Simulation summary

Ba2MgS2Cl2 [I4/mmm]; GW (G0W0@HSE06); theoretical min. direct gap 4.774 eV
strontium magnesium fluoride (SrMgF4) [I41/a, No. 88]; HISS (remark: doubtful: the cell is unstable against strain in DFT); c11 104.0 GPa; c12 58.93 GPa; c13 38.75 GPa; c33 95.19 GPa; c44 22.70 GPa
Au2Ni2La3 [C2/m, No. 12]; PET-OMat-S (machine-learned potential); incompressibility 66 GPa
GaBNP [P3m1]; PBEsol; V/N 12 Å^3/atom
TiSn2S3Se3 [P3m1, No. 156]; MACE-MPA-0 (machine-learned potential) (remark: doubtful: it includes the strain energy of another functional's geometry); heat of formation -0.6 eV per atom
CdMgSSe [P3m1]; HSE06; theoretical min. direct gap 2.277 eV
orthorhombic ruthenium diboride; PET-OMat-S (machine-learned potential); V/N 9 Å^3/atom; vs lab value: volume = 8.97 Å³/atom (diffraction)
ordered Sc0.25Ga0.25Al0.5N [Pmm2, No. 25], +3% biaxial strain in the (001) plane; DSH; theoretical min. direct gap 4.486 eV
PtTiGe [P63mc, No. 186]; PBEsol; heat of formation -0.8 eV per atom
rhombohedral barium titanate, -2.4% uniaxial strain along [1-100], other dimensions held; HSE06; theoretical band gap 3.6 eV; vs lab value: BaTiO3 (P4mm): band gap = 3.2 eV (undoped)
ordered Ta1.5Nb0.5HfC3 [P3m1, No. 156]; r2SCAN; electrical resistivity at 300 K 27 micro-ohm cm
SrScAu2Ga2 [P-3m1]; r²SCAN+SOC; heat of formation -0.8 eV per atom
GaBiO3 [Pcca, No. 54], +2.4% uniaxial strain along [001]; PBEsol (remark: without LO-TO splitting); highest optical phonon frequency at Γ 702 cm-1
calcium metaniobate (CaNb2O6) [C2/m, No. 12]; BEEF-vdW; theoretical band gap 3.8 eV
Ti3Se2S4 [C2/m]; r²SCAN+D3(BJ); average DOS within approximately ±0.4 eV of the Fermi level 0.214 states/eV per atom; max. Γ phonon freq. (computed cell) 364.9 cm-1; mixing energy relative to TiSe2 and TiS2 in the P-3m1 structure 2.542 meV/atom
germanium diselenide (GeSe2) [I4/mcm, No. 140], on the lattice of PbSe2; HSE06; theoretical band gap 0.0 eV; vs lab value: unstrained GeSe2 (amorphous): optical gap = 2.2 eV (optical absorption)
Al2GaBP4 [R3m, No. 160]; GFN1-xTB (tight binding); V/N 19 Å^3/atom
SnGe2SiSe8 [P-4]; HISS; V/N 28 Å^3/atom
CaMg5P4 [P-3m1]; mBJ; theoretical min. direct gap 2.792 eV
CdO [P3m1]; PET-MAD-S 1.6 (machine-learned potential); softest optical mode frequency at q = 0 (negative if unstable) 30.11 cm-1
ZnCuRu2 [P4mm, No. 99]; LDA; theoretical band gap 0.0 eV
CsYO2 [P63/mmc, No. 194]; MS-PBEl; V/N 21 Å^3/atom
CoLuH6 [R-3m, No. 166], +1.5% biaxial strain in the (0001) plane; PBEsol; ε(0) 58
MgLa2HfO6 [R-3]; HSEsol; softest optical mode frequency at q = 0 (negative if unstable) -57.05 cm-1